Within HSE06, Si5C (P3m1) (biaxially strained by +1.6% in the (0001) plane, cell otherwise fixed) (remark: without LO-TO splitting) is found to have a highest phonon wavenumber at q = 0 (without LO–TO splitting) of 747 cm⁻¹.

AlCoMn2 (F-43m) (+3% shear deformation between [110] and [001]) was studied in PBEsol (remark: doubtful; without LO-TO splitting), where its highest phonon wavenumber at q = 0 (without LO–TO splitting) equals 395 cm⁻¹.

Co2YMg2 (I4/mmm) was studied in PBEsol (remark: without LO-TO splitting), where its highest phonon wavenumber at q = 0 (without LO–TO splitting) equals 347 cm⁻¹.

WMo2O8 (P-3m1) (+3% biaxial strain in the (0001) plane) was studied in rVV10 (remark: without LO-TO splitting), where its highest phonon wavenumber at q = 0 (without LO–TO splitting) equals 905 cm⁻¹.

Within PBEsol, chalcostibite CuSbS2 (uniaxial strain ε = -2.4% along [010]) (remark: without LO-TO splitting) is found to have a highest phonon wavenumber at q = 0 (without LO–TO splitting) of 351 cm⁻¹. Experiment gives CuSbS2 (orthorhombic chalcostibite, Pnma) a highest zone-centre phonon of 332 cm⁻¹ (film, Raman spectroscopy).

Within PET-OMat-S+D3(BJ) (machine-learned potential), Al2IBr (C2/m) (remark: without LO-TO splitting) is found to have a highest phonon wavenumber at q = 0 (without LO–TO splitting) of 486 cm⁻¹.

Within r²SCAN, Al2ZrZn3Ir6 (Immm) (ε_biax = +0.75% in the (100) plane) (remark: without LO-TO splitting) is found to have a highest phonon wavenumber at q = 0 (without LO–TO splitting) of 317 cm⁻¹.

Within PBEsol, Sn2Al2Ba (I4/mmm) (remark: without LO-TO splitting) is found to have a highest phonon wavenumber at q = 0 (without LO–TO splitting) of 245 cm⁻¹.

ZnCd3S3Te (Pm) (ε_biax = -1% in the (010) plane) was studied in MACE-MPA-0+D3(BJ) (machine-learned potential) (remark: without LO-TO splitting), where its highest phonon wavenumber at q = 0 (without LO–TO splitting) equals 287 cm⁻¹.

Within LDA, Ga2B2As3Sb (R3m) (remark: without LO-TO splitting) is found to have a highest phonon wavenumber at q = 0 (without LO–TO splitting) of 662 cm⁻¹.

Within r²SCAN, C (Fd-3m) (uniaxial strain ε = -1% along [110]) (remark: without LO-TO splitting) is found to have a highest phonon wavenumber at q = 0 (without LO–TO splitting) of 1349 cm⁻¹. In experiments on unstrained C (diamond, Fd-3m), the highest zone-centre phonon is 1332 cm⁻¹ (single crystal, T2g, Raman).

CrB2 (P6_3/mmc) was studied in HSE06 (remark: without LO-TO splitting), where its highest phonon wavenumber at q = 0 (without LO–TO splitting) equals 1074 cm⁻¹.

Within PBEsol, monteponite (CdO) (uniaxial strain ε = -1.6% along [001]) (remark: without LO-TO splitting) is found to have a highest phonon wavenumber at q = 0 (without LO–TO splitting) of 298 cm⁻¹. When unstrained CdO (rocksalt, Fm-3m) is measured, the highest zone-centre phonon is 262 cm⁻¹ (infrared measurements).

Within BEEF-vdW, YCuSTe (R-3m) (remark: without LO-TO splitting) is found to have a highest phonon wavenumber at q = 0 (without LO–TO splitting) of 285 cm⁻¹.

ZrScN (P-6m2) (biaxially strained by +1.5% in the (11-20) plane, cell otherwise fixed) was studied in r²SCAN (remark: without LO-TO splitting), where its highest phonon wavenumber at q = 0 (without LO–TO splitting) equals 524 cm⁻¹.

Within HSE06, ZnCa2O3 (P2_1/m) (remark: without LO-TO splitting) is found to have a highest phonon wavenumber at q = 0 (without LO–TO splitting) of 547 cm⁻¹.